DFT results

NiCoZr2Si4 (space group Pm, monoclinic) by PET-OMat-S (machine-learned potential) -> B0 129 GPa
PbGeS3, neutral missing Pb atom (v(Pb)) in a sheet, 20-atom cell by r²SCAN -> theoretical largest energy gap near the Fermi level 1.533 eV, theoretical E_LUMO − E_HOMO 1.080 eV
LiNa2F3 (space group P-3m1, trigonal), (10-10) face, 8.2 Å film by PBE+D4 (remark: doubtful: it includes the strain energy of another functional's geometry) -> surface energy γ 0.72 J/m2
PdPtSi2 (space group Pmn2_1, orthorhombic), (100) face, 7.1 Å film by GGA-PBEsol -> near-Fermi-level density of states (DOS, window half-width ≈ 0.2 eV) 0.382 states/eV per atom
BP (space group P6_3/mmc, hexagonal), 2D form, 2 layers by vdW-DF-C09 -> harmonic mean of the directional hole effective masses 0.103 m₀
Bi2Sb4Se6Te3 (space group C2/m, monoclinic), 2D form, 2 layers by PBEsol+D3(BJ) -> IP 5.08 eV
YAgMg (space group P31m), neutral Y vacancy, 27-atom cell, from the pure elements by rev-vdW-DF2 (remark: doubtful: it includes the strain energy of another functional's geometry) -> E_form 0.43 eV
Ge2Sb2S5 (space group Cm, monoclinic) by GGA-PBE (remark: doubtful: it includes the strain energy of another functional's geometry) -> heat of formation -0.22 eV per atom
LiBGeO4 (space group I-4, tetragonal) by GGA-PBEsol -> a 4.510 angstrom, c-axis lattice parameter 6.899 angstrom, density ρ 3.654 g/cm3, average distance from each atom to its closest neighbor 1.590 angstrom, shortest interatomic distance 1.475 angstrom; vs lab value: a = 4.508 Å (powder XRD)
SiGe5C6 (space group P31m, trigonal) by GFN1-xTB (tight binding) -> volume 12.7 Å³ per atom
NiSi2 (space group R-3m, rhombohedral), Sb dopant on a Si site (Sb(Si)), under -2% of biaxial strain in the (111) plane, 25% Sb by GGA-PBE -> a 3.772 angstrom, c-axis lattice parameter 11.21 angstrom, ⟨d⟩ from the doped site to its 10 NNs 2.929 angstrom, relative change in mean atomic volume 16.83 %
IrRuO4 (space group P-42_1m, tetragonal), neutral missing O atom (v(O)) (next to 2 Ir and 1 Ru), 24-atom cell, from the pure elements by SevenNet-l3i5 (machine-learned potential) -> E_form 3.53 eV
Mo2STe3 (space group P3m1, trigonal), neutral missing Mo atom (v(Mo)) (next to 6 Te), 24-atom cell, from the pure elements by rev-vdW-DF2 -> E_form 2.83 eV
L11 CuNi, (11-20) face, 8.6 Å film by GGA-PBEsol -> average distance from each atom to its closest neighbor 2.408 angstrom, slab thickness d between the centres of the outermost atoms 7.392 angstrom, shortest interatomic distance 2.350 angstrom
Hf2S3Se (space group P3m1, trigonal), neutral missing S atom (v(S)) (site 2 of 3), 24-atom cell, from the pure elements by PBE+D3(BJ) -> E_form 4.30 eV
Ni, (111) film, about 14 Å thick by DFT-LDA -> theoretical E_gap 0.00 eV
In2GaAsSb2 (space group P3m1), (11-20) surface, 4.5 Å film by PET-MAD-S 1.6 (machine-learned potential) -> surface energy γ 0.43 J/m2
GeSiN2O (space group Cm, monoclinic), (010) face, 4.5 Å film by HSE03 -> theoretical minimum direct band gap 1.558 eV
NbW2S6 (space group Cm), sheet, 2 layers by PBE+D3(BJ) -> average distance from each atom to its closest neighbor 2.412 angstrom, separation of the outermost nuclei along the surface normal 9.086 angstrom, mean interlayer d-spacing 5.923 angstrom
Al2NiCo (space group P2_1, monoclinic), (001) face, 18.3 Å film by r²SCAN -> near-Fermi-level density of states (DOS, window half-width ≈ 0.2 eV) 0.661 states/eV per atom
GeBiSbTe4 (space group R3m, rhombohedral) by DFT-LDA (remark: without LO-TO splitting) -> top zone-centre optical mode 174 cm⁻¹
Ni4CoLa (space group Cmmm, orthorhombic) by MACE-MPA-0 (machine-learned potential) (remark: doubtful: the cell and its end members may not have kept one structure) -> energy relative to the composition-weighted average of LaNi5 and LaCo5 in their P6/mmm forms 9.859 meV/atom
Si3Ge2Sn (space group P3m1, trigonal) by PET-OMat-S (machine-learned potential) -> Hill shear modulus 39.93 GPa, modulus of elasticity (Hill average) 98.80 GPa, elastic tensor component C11 118.3 GPa, elastic tensor component C12 34.09 GPa, elastic tensor component C13 31.12 GPa, elastic tensor component C33 135.3 GPa
Cd2HgS2Se (space group P3m1, trigonal), In dopant on a Cd site (In(Cd)) (next to 1 S and 3 Se), 1 in 8 by GGA-PBEsol -> substitution energy 0.34 eV